crystal	symmetry	system	theory	remark	result	lab value
Sr4HgPb2	R-3m, #166	substitutional In impurity at the Pb site, 1 in every 8 substituted	r2SCAN0	doubtful	theoretical largest energy gap near the Fermi level 0.873 eV; theoretical HOMO-LUMO gap 0.873 eV; cell spin magnetic moment 1 μ_B	-
Na2CN2	C2/m	(100) surface, 11.8 Å film	HSE06	-	average nearest-neighbor distance 1.699 Å; slab thickness between the outermost nuclei 11.05 Å; shortest interatomic distance d_min 1.226 Å	-
RhSbS3	-	substitutional Ni impurity at the Rh site in a sheet, 1 in every 8 substituted	PBEsol	doubtful: the moment doesn't fit the electron count, so bands are partly filled on this k-mesh	theoretical HOMO-LUMO gap 0.000 eV	-
Pb8Te	-	(001)-oriented film, ≈10-Å-thick layer	SG4	-	work function Φ 3.69 eV	-
Nb4Mo5	I4/mmm, #139	-	optB86b-vdW	-	near-Fermi-level density of states (DOS, window half-width ≈ 0.4 eV) 0.611 states/eV per atom	-
Ta5Mo4Fe	P4/mmm	neutral Ta-on-Fe antisite, 40-atom cell	SOGGA11	doubtful	cell spin magnetic moment 0.634 μ_B	-
W2S3Te	C2/m	sheet, 1 layer	LDA	-	theoretical bandgap energy 1.52 eV	-
Hf2NiCu3Ga2	P3m1	(11-20) surface, 10.3 Å film	PBEsol	-	theoretical bandgap energy 0.00 eV	-
(110)-oriented CaLaPdAu surface	F-43m, #216	t_film = 5.1 Å	rMS-RPBEl	doubtful: it includes the strain energy of another functional's geometry	surface formation energy 0.62 J/m2	-
In4P2AsSb	P3m1, #156	neutral Sb-on-In antisite defect (next to 1 As and 3 Sb), 32-atom cell, μi = μi(pure element)	r2SCAN+rVV10	-	formation energy 1.54 eV	-
Ga2AlN3	P3m1, #156	-	r2SCAN	-	a-axis length 3.160 Å; unit-cell parameter c 15.39 Å	-
(101)-oriented Fe5CoNi4 surface	P4/m, #83	t_film = 8.9 Å	MEAM (force field)	-	surface formation energy 2.42 J/m2	-
CrIrNi	-	(010)-oriented film, about 8 Å thick, orientation given in the ordered crystal's axes, with manganese in place of the outermost chromium	r2SCAN	doubtful	near-Fermi-level density of states (DOS, window half-width ≈ 0.2 eV) 0.892 states/eV per atom; spin polarisation in the vicinity of the Fermi level 29.30 %; maximum local spin moment 3.655 μ_B	-
(001)-oriented orthorhombic CsAgCl2 surface	-	t_film = 8.3 Å	HSE06	-	theoretical bandgap energy 4.14 eV	CsAgCl2 (Cmcm): optical gap = 4.38 eV (powder, indirect, microcrystals grown with NaCl additive (Na/Ag = 0.5), Tauc plot)
KFe2Se3	Cmcm, #63	-	r2SCAN	-	near-Fermi-level density of states (DOS, window half-width ≈ 0.4 eV) 0.496 states/eV per atom; spin polarisation in the vicinity of the Fermi level 44.17 %; maximum local spin moment 2.334 μ_B	ordered moment = 2.1 μB (for Fe, 5 K, neutron powder diffraction)
PtPd3Se8	C2/m, #12	-	r2SCAN+D3(BJ)	-	a-axis length 9.866 Å; lattice parameter b 7.489 Å; unit-cell parameter c 8.151 Å; mass density 7.938 g/cc; average nearest-neighbor distance 2.511 Å; β angle of the conventional unit cell 127.2 deg	-
MgPt2Zn2Ga2	R-3m	(11-20) surface, 4.3 Å film	SevenNet-0 (machine-learned potential)	-	surface formation energy 0.85 J/m2	-
In2SnTeO8	Cmmm	(010) surface, 10.5 Å film	r2SCAN	-	CBM depth below vacuum 6.00 eV	-
Ge3Si3C4	Imm2	In substituting for Ge (site 1 of 3), 1 in 15	PBEsol	doubtful: it relaxed to a cell whose proportions differ from the given one's by over 8%	near-Fermi-level density of states (DOS, window half-width ≈ 0.4 eV) 0.128 states/eV per atom	-
Ba2ZrSnO6	Fm-3m, #225	substitutional Se impurity at the O site, 1 in every 24 substituted	r2SCAN	-	mean dopant-site bond length (CN = 2) 2.408 Å; ΔV/V (per-atom volumes) 4.217 %	-
CuInS2	R3m, #160	substitutional N impurity at the S site (next to 1 Cu and 3 In), 1 in every 14 substituted	PBEsol+D3(BJ)	doubtful: it includes the strain energy of another functional's geometry	substitution energy E_sub 0.95 eV	-
Fe2PdNi6	-	(001)-oriented film, about 7 Å thick, orientation given in the ordered crystal's axes, with cobalt in place of the outermost nickel	PBEsol	-	near-Fermi-level density of states (DOS, window half-width ≈ 0.2 eV) 1.310 states/eV per atom; spin polarisation in the vicinity of the Fermi level -73.20 %; maximum local spin moment 2.752 μ_B	-
kusachiite (Bi2CuO4)	-	substitutional Se impurity at the O site, 1 in every 16 substituted	PBEsol	not the ground state; doubtful: the moment doesn't fit the electron count, so bands are partly filled on this k-mesh	near-Fermi-level density of states (DOS, window half-width ≈ 0.4 eV) 0.192 states/eV per atom; spin polarisation in the vicinity of the Fermi level 26.97 %; cell spin magnetic moment 3.616 μ_B; maximum local spin moment 0.523 μ_B	-
CdSn5O6	P1, #1	substitutional Bi impurity at the Sn site (site 3 of 5), 1 in every 15 substituted	HSE06+D3(BJ)	-	theoretical largest energy gap near the Fermi level 0.656 eV; theoretical HOMO-LUMO gap 0.000 eV	-
AuPO4	C2/c, #15	-	HSE06	-	reciprocal of the direction-averaged inverse hole effective mass 2.135 m_0	-
TaNb2WSe8	Imm2, #44	neutral W-on-Nb antisite defect, supercell of 24 atoms	r2SCAN	doubtful: the cell's symmetry or starting geometry may have kept it from a lower structure	near-Fermi-level density of states (DOS, window half-width ≈ 0.4 eV) 0.489 states/eV per atom	-
MnCr2TeO8	Cmmm, #65	neutral O vacancy (next to 2 Cr and 1 Mn), supercell of 24 atoms	PBEsol	not the ground state	near-Fermi-level density of states (DOS, window half-width ≈ 0.4 eV) 0.364 states/eV per atom; spin polarisation in the vicinity of the Fermi level 56.45 %; cell spin magnetic moment 16.34 μ_B; maximum local spin moment 2.640 μ_B	-
ZnGa2Se3Te	C2, #5	-	SCAN	doubtful: it includes the strain energy of another functional's geometry	E_f -0.61 eV atom⁻¹	-
Pb2CdSe2Te	Immm	(010) surface, 12.1 Å film	PBEsol	doubtful: the gap is so narrow that the bands may be crossed or inverted	theoretical minimum direct band gap 0.109 eV	-
Hf4Zr2CN5	C2/m	-	PET-OMat-S (machine-learned potential)	-	G_Hill 145.0 GPa; Young's modulus (Voigt–Reuss–Hill average) 363.1 GPa; Poisson's ratio νH in the Hill approximation 0.252; vL (polycrystal) 6.221 km s⁻¹; transverse acoustic velocity vT in polycrystalline form 3.582 km s⁻¹; Debye temperature ΘD from the average sound velocity 517.6 K	-
CoPTe	Pca2_1, #29	-	GW (G₀W₀@r2SCAN)	-	theoretical bandgap energy 1.14 eV	-
(11-20)-oriented NiAuSnSb surface	P3m1, #156	t_film = 4.1 Å	PBEsol	-	work function Φ 4.27 eV	-